When NaZnAs (space group P4/nmm) is calculated with LDA, the average volume per atom is 19.0 A^3/atom. When tetragonal SrAg2Si2 (space group I4/mmm, tetragonal) is calculated with PET-OMAD-S (machine-learned potential), the average volume per atom is 19.5 A^3/atom. As measured, it has a volume of 20.11 Å³/atom (diffraction). When cubic CaPb3S4 (space group Pm-3m, cubic) is calculated with PET-OMAD-S (machine-learned potential), the average volume per atom is 25.0 A^3/atom. We ran GGA-PBEsol on rock-salt hafnium nitride (space group Fm-3m, cubic) (+2.4% (110) biaxial strain) and found that its average volume per atom is 11.8 A^3/atom. As measured, unstrained HfN (Fm-3m) has a volume of 11.53 Å³/atom (diffraction). When trigonal Hf2TaC2N (space group P-3m1, trigonal) is calculated with r²SCAN, the average volume per atom is 11.7 A^3/atom. We ran GGA-PBEsol on Sc2Al5Rh (space group I4/mmm) and found that its average volume per atom is 16.3 A^3/atom. When trigonal SrMg2N2 (space group P-3m1, trigonal) is calculated with CHGNet 0.3.0+D3(BJ) (machine-learned potential), the average volume per atom is 14.1 A^3/atom. We ran LDA on half-Heusler LuPdSb (space group F-43m) and found that its average volume per atom is 21.5 A^3/atom. When trigonal PtCuAl (space group P3m1, trigonal) is calculated with AM05, the average volume per atom is 13.8 A^3/atom. When 1T-lithium titanium disulfide is calculated with LDA, the average volume per atom is 14.8 A^3/atom. Experimentally, it has a volume of 16.03 Å³/atom (diffraction). We ran GGA-PBEsol on cubic In4AsN3 (space group P-43m, cubic) and found that its average volume per atom is 18.2 A^3/atom. When body-centered cubic lithium is calculated with SCAN, the average volume per atom is 20.9 A^3/atom. In the lab, Li (Im-3m) shows a volume of 21.61 Å³/atom (293 K, diffraction). When cubic CuAg2Sn (space group Fm-3m, cubic) is calculated with PET-MAD-S 1.6 (machine-learned potential), the average volume per atom is 17.5 A^3/atom. When β-tin (space group I4_1/amd, tetragonal) is calculated with MACE-MPA-0 (machine-learned potential), the average volume per atom is 28.4 A^3/atom. Experimentally, it has a volume of 27.05 Å³/atom (diffraction). When tetragonal bismuth oxyselenide (Bi2O2Se) (space group I4/mmm, tetragonal) is calculated with PBE+D4, the average volume per atom is 18.6 A^3/atom. Experiment gives it a volume of 18.49 Å³/atom (diffraction). We ran MACE-MPA-0 (machine-learned potential) on alpha-gallium (pressure: 5 GPa) and found that its average volume per atom is 18.6 A^3/atom. When Ga (Cmce) at ambient pressure is measured, the volume is 19.47 Å³/atom (diffraction). When ceria (CeO2) (pressure: 5 GPa) is calculated with GGA-PBEsol, the average volume per atom is 12.8 A^3/atom. As measured, CeO2 (Fm-3m) at ambient pressure has a volume of 13.20 Å³/atom (diffraction). We ran MACE-MPA-0 (machine-learned potential) on A15 Mo3Al and found that its average volume per atom is 15.3 A^3/atom. When cubic diamond (carbon) (pressure: 9 GPa) is calculated with SCC-DFTB (tight binding), the average volume per atom is 5.5 A^3/atom. Measurements on C (Fd-3m) at ambient pressure find a volume of 5.67 Å³/atom (diffraction). When calcium carbide-I (space group I4/mmm, tetragonal) (pressure: 10 GPa) is calculated with GGA-PBEsol, the average volume per atom is 13.5 A^3/atom. Experimentally, CaC2 (P-1) at ambient pressure has a volume of 16.32 Å³/atom (diffraction). We ran BLYP on SiGe (space group P-6m2) (-1.2% biaxial strain in the (10-10) plane) and found that its average volume per atom is 23.1 A^3/atom. We ran LDA on rhombohedral YZn (space group R-3m, rhombohedral) and found that its average volume per atom is 21.0 A^3/atom. When YZn (Pm-3m) is measured, the volume is 22.90 Å³/atom (diffraction). We ran PET-OMAD-S (machine-learned potential) on half-Heusler MgAgAs and found that its average volume per atom is 19.8 A^3/atom. Experimentally, it has a volume of 20.25 Å³/atom (diffraction). When rutile rhodium dioxide (-1.5% (110) biaxial strain) is calculated with PET-MAD-S 1.6 (machine-learned potential), the average volume per atom is 10.2 A^3/atom. When cubic lithium antimonide is calculated with PBE+D3(BJ), the average volume per atom is 16.2 A^3/atom. Measurements on it find a volume of 17.64 Å³/atom (diffraction). We ran LAK on tetragonal GaBAs2 (space group P-4m2, tetragonal) and found that its average volume per atom is 18.7 A^3/atom. We ran r²SCAN on Ti2InN MAX phase and found that its average volume per atom is 14.3 A^3/atom. When rock-salt cesium chloride is calculated with LDA, the average volume per atom is 38.1 A^3/atom. Experimentally, it has a volume of 43.24 Å³/atom (diffraction). When γ-titanium aluminide (space group P4/mmm, tetragonal) (-1.5% (001) biaxial strain) is calculated with PET-OMAD-S (machine-learned potential), the average volume per atom is 15.5 A^3/atom. We ran rigid-ion Morse (force field) on geikielite (MgTiO3) (space group R-3) (at 5 GPa) and found that its average volume per atom is 10.3 A^3/atom. When MgTiO3 (R-3) at ambient pressure is measured, the volume is 10.25 Å³/atom (diffraction). When γ-magnesium silver antimonide is calculated with GGA-PBEsol, the average volume per atom is 22.6 A^3/atom. Measurements on MgAgSb (I-4c2) find a volume of 22.27 Å³/atom (diffraction). We ran r²SCAN on cubic Ir2N (space group Fm-3m, cubic) and found that its average volume per atom is 12.6 A^3/atom.